Compound & Space group & System & Theory & Remark & Result & expt. \\
\hline
Pb2ZrSnS6 & Cm & - & MACE-MPA-0 (machine-learned potential) & doubtful: it relaxed to a cell whose proportions differ from the given one's by over 8%; without LO-TO splitting & highest optical phonon frequency at Γ 392 cm-1 & - \\
BiGaTe3 & - & two-dimensional structure & HSE03 & - & calculated electronic band gap 0.37 eV & - \\
HfZrN2 & P3m1 & - & PET-OMAD-S (machine-learned potential) & - & isotropic aggregate VS 3.724 km/s; ΘD (elastic) 544.1 K & - \\
Sr3HfTi2O9 & P4/mmm & - & GGA-PBE & - & calculated electronic band gap 1.80 eV & - \\
CdCl2 & R-3m & +4.5% biaxial strain in the (0001) plane, other dimensions held & DFT-LDA & - & E_strain 23.26 meV atom⁻¹; avg. in-plane stress (+ = tension) 3.311 GPa & - \\
Ag2InGaSe4 & I-4 & +2.4% biaxial strain in the (110) plane, other dimensions held & GGA-PBEsol & doubtful: the gap is so narrow that the bands may be crossed or inverted & calculated electronic band gap 0.04 eV & unstrained AgGa0.5In0.5Se2 (alloy, I-42d): band gap 1.4 eV (optical transmission edge) \\
CaGd3Pt2Si6 & P6/mmm & - & PBE+U & - & highest spin moment of any atom 6.980 Bohr magnetons & - \\
Ti2TaNbCo8 & R3m & - & PET-OMat-S (machine-learned potential) & - & volume 12.4 Å³ per atom & - \\
TiW2ZrSi4 & Pmm2 & - & GGA-PBE & - & E_form -0.25 eV atom⁻¹ & - \\
wurtzite SiGe & - & -2.25% uniaxial strain along [1-100] & GGA-PBEsol & - & volume 20.9 Å³ per atom & - \\
CaLaCo2O6 & Fm-3m & - & GGA-PBEsol & - & volume 10.5 Å³ per atom & - \\
LaScO3 & P3m1 & - & GGA-PBEsol & - & electron effective mass 1.78 m_0 & - \\
low-cristobalite AlPO4 & C2221 & - & SCAN & doubtful: it includes the strain energy of another functional's geometry & E_form -2.96 eV atom⁻¹ & AlPO4 (berlinite, P3121): formation enthalpy -1692 kJ/mol, or -2.9227 eV/atom (298 K) \\
zircon-type bismuth vanadium tetraoxide & - & -2.4% uniaxial strain along [110] & SevenNet-0 (machine-learned potential) & - & volume 14.8 Å³ per atom & unstrained BiVO4 (I41/amd): volume 14.63 Å³/atom (diffraction) \\
indium monophosphide (InP) & - & +3.6% shear strain between [110] and [001] & PET-MAD-S 1.6 (machine-learned potential) & - & lowest zone-centre optic mode frequency (negative when imaginary) 288.1 cm-1 & - \\
KLaCrO3 & C2 & - & GGA-PBEsol & - & d_min(Cr–first shell) 1.926 Å; maximum distance from Cr to its first-shell neighbors 2.004 Å & - \\
RuPtNi2Ge4 & Pm & -0.75% biaxial strain in the (010) plane & GGA-PBEsol & - & density of states within about 0.2 eV of the Fermi energy 0.393 states/eV per atom & - \\
SnGeSi2O8 & Pmmm & +2.25% shear strain between [100] and [001] & PBE0@PBE & - & calculated direct gap Eg,dir 4.399 eV & - \\
GaAlAs2 & Cm & -1% biaxial strain in the (001) plane & r2SCAN meta-GGA & - & electron effective mass 0.14 m_0 & - \\
cubic perovskite CaNbO3 & Pm-3m & - & GGA-PBE & - & lowest zone-centre optic mode frequency (negative when imaginary) -78.52 cm-1 & - \\
La2IrIn8 & P4/mmm & +3.6% biaxial strain in the (001) plane & SCAN & - & volume 25.9 Å³ per atom & unstrained La2IrIn8 (P4/mmm): volume 24.79 Å³/atom (293 K, diffraction) \\
PbBe3O4 & P-62c & on the lattice of BaBe3O4 & GGA-PBE & - & mean NN distance 1.747 Å; average distance from the Pb site to its 17 nearest neighbors 2.934 Å & - \\
Li8HfO6 & R-3 & at 2.5 GPa & r2SCAN meta-GGA & doubtful & electron effective mass 1.56 m_0 & - \\
Ge2SiC3 & P3m1 & - & DFT-LDA & - & density of states within about 0.2 eV of the Fermi energy 0.199 states/eV per atom & - \\